{"formula": "Sr₂TiGaN", "sg": "P4/mmm", "xc": "LDA", "magnetic moment [μB/atom]": 0.16}
{"formula": "Mg₃Nb₂O₈", "sg": "C2/m", "case": "-4.5% [001] uniaxial strain, lateral dimensions fixed", "xc": "MACE-MPA-0 (machine-learned potential)", "lowest optical phonon at the zone centre (negative if imaginary) [cm⁻¹]": 116.2}
{"formula": "cobalt disilicide", "sg": "I4/mcm", "xc": "GGA-PBEsol", "formation energy [eV/atom]": -0.48, "measured": "CoSi2 (Fm-3m): formation enthalpy = -24.6 kcal/mol (298 K)"}
{"formula": "ordered Ga₀.₂Al₀.₈P", "sg": "I4̄", "xc": "GGA-PBEsol", "lowest optical phonon at the zone centre (negative if imaginary) [cm⁻¹]": 132.2, "mean electronic relative permittivity": 8.738, "mean lattice thermal conductivity at 300 K [W/(m K)]": 36.23, "lattice thermal conductivity across the c axis at 300 K [W/(m K)]": 36.63, "lattice thermal conductivity along the c axis at 300 K [W/(m K)]": 35.45, "mean lattice thermal conductivity at 300 K with a single isotope of each element [W/(m K)]": 36.93}
{"formula": "Hf₄InC₂As", "sg": "P6̄m2", "xc": "MACE-MPA-0 (machine-learned potential)", "formation energy [eV/atom]": -0.87}
{"formula": "sulfur dioxide", "sg": "P1", "case": "at a pressure of 0.5 GPa", "xc": "r2SCAN+D3(BJ)", "remark": "without LO-TO splitting", "highest zone-center phonon [cm-1]": 1313, "measured": "SO2 (Aea2) at ambient pressure: highest zone-centre phonon = 1322 cm⁻¹ (infrared absorption)"}
{"formula": "Mo2TeSe3", "sg": "C2/m", "xc": "r2SCAN+rVV10", "calculated band gap [eV]": 0.83, "measured": "Mo2TeSe3 (alloy, P63/mmc): optical gap = 1.42 eV (1 layer, photoluminescence peak)"}
{"formula": "Fr₂MnI₂Cl₄", "sg": "I4/mmm", "case": "(001) in-plane biaxial strain of -1%", "xc": "GGA-PBEsol", "magnetic moment [μB/atom]": 0.33}